Simulation summary

SevenNet-l3i5 (machine-learned potential) predicts that Al₂Cu₂Pt (space group R3m) has a lowest zone-center optical phonon frequency (negative if imaginary) of 74.51 cm-1.
HSE06 hybrid DFT predicts that K₂NiO₂ (space group I4/mmm) (under biaxial strain of -3% in the (001) plane) has a theoretical band gap Eg of 3.48 eV.
DFT (PBE) gives BrCs₃I₂ (space group I4/mmm) (under biaxial strain of -2.25% in the (001) plane, other dimensions fixed) a mean electronic dielectric constant ε∞ of 2.848.
PET-OMat-S (machine-learned potential) gives As₆Nb₅ (space group P6₃/mcm) a second-order elastic constant C44 of 58.91 GPa, a polycrystalline Poisson's ratio ν (Hill average) of 0.287, a longitudinal sound velocity vl (polycrystalline) of 4.436 km/s, an aggregate shear-wave velocity VS of 2.425 km/s and a θD from elastic constants of 301.5 K.
WC gives ordered RuGe₀.₅Si₀.₅ (space group P2₁) (at 4.5 GPa) a theoretical direct band gap of 0.313 eV. When RuGe0.5Si0.5 (alloy, P213) at ambient pressure is measured, the band gap is 0.2 eV (electrical transport).
DFT (PBE) gives Al₃AsP₂ (space group Imm2) (under biaxial strain of +1.6% in the (001) plane) a theoretical direct band gap of 1.648 eV.
DFT (PBEsol) gives O₂PtSn (space group R3̄m) (lattice fixed to that of PtCoO₂) an in-plane ρλ product of 9.559 10⁻¹⁶ Ω m².
MACE-MPA-0 (machine-learned potential) predicts that ordered Ge₀.₇₅Si₀.₂₅O₂ (space group R3̄) (under biaxial strain of -1.2% in the (0001) plane) has an energy difference ΔE with respect to the unstrained lattice of 4.360 meV atom⁻¹ and a mean biaxial stress (tension positive) of -6.887 GPa.
rSCAN gives Cu₃NbS₂Te₂ (space group Cmm2) (remark: doubtful: it includes the strain energy of another functional's geometry) a heat of formation of -0.56 eV/atom.
DFT (PBE) predicts that delta-tantalum(III) nitride (space group Fm3̄m) has a density of 14.99 g/cm³, a mean nearest-neighbor separation of 2.210 Å, a lattice parameter along the a axis of 4.420 Å and an average of the 6 shortest interatomic distances from the Ta site of 2.210 Å. In the lab, it shows a density of 15.6 g/cm³ (δ, fcc) and a = 4.344 Å (NaCl type).
rev-vdW-DF2 gives O₂PbZn (space group P4mm) a density of 7.418 g/cm³, a mean nearest-neighbor separation of 2.152 Å, a lattice parameter along the a axis of 3.987 Å, a unit-cell edge length c of 12.87 Å and an average of the 4 shortest interatomic distances from the Zn site of 2.025 Å.
DFT (PBEsol) gives CGe₆Si₅ (space group P3m1) (at 5 GPa) a change in cell volume of -5.109 %.
DFT (PBE) predicts that BiNaTe₂ (space group P3m1) has a density of 4.823 g/cm³, a mean nearest-neighbor separation of 2.970 Å, a lattice parameter along the a axis of 5.336 Å, a unit-cell edge length c of 6.802 Å and an average of the 4 shortest interatomic distances from the Na site of 3.142 Å.
DFT (PBEsol) gives N₂O₃S₃Tl₂ (space group Pm) a density of 4.925 g/cm³, a mean nearest-neighbor separation of 1.705 Å, a lattice parameter along the a axis of 5.462 Å, a lattice parameter b of 5.736 Å, a unit-cell edge length c of 6.276 Å and a cell angle beta (conventional cell) of 94.92 °.
DFT (PBE) predicts that ScZrIr4 (space group F-43m) has an average volume per atom of 16.9 A^3/atom.
MS2 predicts that α-zirconium (space group P6₃/mmc) has an electronic DOS in a window of about ±0.2 eV centered on the Fermi energy of 0.901 states/eV per atom and a ⟨vF⟩ of 3.603 10⁵ m/s.
DFT-LDA gives BGaSb₂ (space group R3m) an average volume per atom of 22.4 A^3/atom.
PBE+D3(BJ) predicts that ordered Ge₀.₅Si₀.₅O₂ (space group Cmmm) (under biaxial strain of +2% in the (001) plane) (remark: without LO-TO splitting) has a highest Γ-point phonon frequency of 825 cm-1.
PET-MAD-S 1.6 (machine-learned potential) predicts that a two-dimensional structure of ordered Hf₀.₄Zr₀.₆S₂ (biaxial strain ε∥ = -1.2%) (remark: without LO-TO splitting) has a highest Γ-point phonon frequency of 343 cm-1.
DFT (PBEsol) gives BiLuSb (space group C2) an average distance from the Bi site to the atoms in its nearest-neighbour shell of 3.147 Å.
r2SCAN meta-GGA gives HfZrSnS6 (space group P3m1) (at 6 GPa) an electronic DOS in a window of about ±0.2 eV centered on the Fermi energy of 0.412 states/eV per atom.
DFT-LDA gives OsSi (space group P63/mmc) (started as NiAs type) a heat of formation of -0.02 eV/atom. Experiment gives OsSi (P213) a formation enthalpy of -65.2 kJ/mol (298 K).
DFT (PBE) predicts that Ge₂O₆Sn (space group C2) (under biaxial strain of +1.2% in the (001) plane) (remark: doubtful) has a hole effective mass mh* harmonically averaged over directions of 4.617 m_e.
PBE+D3 predicts that ordered Si₂.₅Ge₀.₅P₄ (space group Pm) (under biaxial strain of +3% in the (010) plane) has an electronic DOS in a window of about ±0.4 eV centered on the Fermi energy of 0.173 states/eV per atom.